1. Pt3ZnPbSb (Amm2): PBEsol volume 19.4 Å³ per atom
2. BaNi2Si (R3m): HSE06 volume 20.2 Å³ per atom
3. TiPd2 (I4/mmm), +3% uniaxial strain along [100]: MACE-MPA-0 (machine-learned potential) volume 15.6 Å³ per atom
4. Zr3PbC (Cmcm), (010) in-plane biaxial strain of -0.8%: PET-OMat-S (machine-learned potential) volume 19.5 Å³ per atom
5. W4Ta3Mo9 (Pm-3m), (110) in-plane biaxial strain of +1.6%: PET-OMAD-S (machine-learned potential) volume 16.0 Å³ per atom
6. Eu4GeSTe4 (I4mm): SevenNet-0 (machine-learned potential) volume 32.7 Å³ per atom
7. sulfur (P3_221), (11-20) in-plane biaxial strain of +4.5%: MACE-MPA-0+D3(BJ) (machine-learned potential) volume 27.1 Å³ per atom; vs experimental value: unstrained S (Fddd): volume 25.76 Å³/atom (298 K, diffraction)
8. MgIrZn2O6 (R3), at 5 gigapascals: PBEsol volume 10.2 Å³ per atom
9. BeCd3SeTe3 (Cm): PBEsol volume 29.3 Å³ per atom
10. Ti4GeC2P (P-6m2), under uniaxial strain of -1% in the [11-20] direction: r2SCAN volume 12.9 Å³ per atom
11. CrMoN2 (P4/mmm), at 6 gigapascals: SevenNet-0 (machine-learned potential) volume 9.6 Å³ per atom
12. RbLi2BrCl2 (Immm), under uniaxial strain of +1.6% in the [010] direction: r2SCAN volume 24.7 Å³ per atom
13. CuAlSiTe4 (I-4): PET-OMAD-S (machine-learned potential) volume 28.6 Å³ per atom
14. Ga4BP5 (I-4m2): SCAN+rVV10 volume 18.2 Å³ per atom
15. Nb2Mo3Se10 (Cm), at 2 gigapascals: r2SCAN+D3(BJ) volume 20.1 Å³ per atom
16. C6H10N2O4 (Ibam), at 8 GPa: rVV10 volume 6.7 Å³ per atom; vs experimental value: C6H10N2O4 (Ibam) at ambient pressure: volume 8.17 Å³/atom (293 K, diffraction)
17. molybdenum disulfide (P-6m2), (0001) in-plane biaxial strain of +3%: HSE06+D3 volume 19.1 Å³ per atom; vs experimental value: unstrained MoS2 (R3m): volume 17.73 Å³/atom (diffraction)
18. Sc2CuC2 (C2/m), under uniaxial strain of -3% in the [001] direction: r2SCAN volume 13.6 Å³ per atom
19. NbRu2Li (Fm-3m): r2SCAN-L volume 14.2 Å³ per atom
20. 36H-silicon carbide, under uniaxial strain of +1.5% in the [0001] direction: HSE06 volume 10.4 Å³ per atom; vs experimental value: unstrained SiC (P3m1): volume 10.33 Å³/atom (diffraction)
21. In4C3 (R-3m), under uniaxial strain of +4.5% in the [11-20] direction: PBEsol volume 17.0 Å³ per atom
22. MgPd2Si2 (Cmcm): MACE-MPA-0 (machine-learned potential) volume 16.6 Å³ per atom
23. Ti3Mo4 (I4/mmm), at 10 gigapascals: HSE06 volume 15.1 Å³ per atom
24. HfFeNiSi2 (Cccm): SevenNet-l3i5 (machine-learned potential) volume 13.7 Å³ per atom
25. MoRhCo6 (P4/mmm): PBEsol volume 11.2 Å³ per atom
26. Pd3Sb (Pm-3m): PET-OMat-S (machine-learned potential) volume 16.7 Å³ per atom
27. Zr2AlC MAX phase: PBEsol volume 17.0 Å³ per atom
28. KPH (P1), under uniaxial strain of +1.5% in the [100] direction: PBEsol volume 24.3 Å³ per atom
29. Lu2Pd5PtSi (Cm): r2SCAN volume 17.1 Å³ per atom
30. Hg2RhAl3 (R-3m), at 10 GPa: r2SCAN+SOC volume 16.0 Å³ per atom
31. Ca5O4Se (C2/m): PBEsol volume 16.5 Å³ per atom
32. ordered Ga0.875Al0.125N (Cm), at 2 gigapascals: CHGNet 0.3.0 (machine-learned potential) volume 11.4 Å³ per atom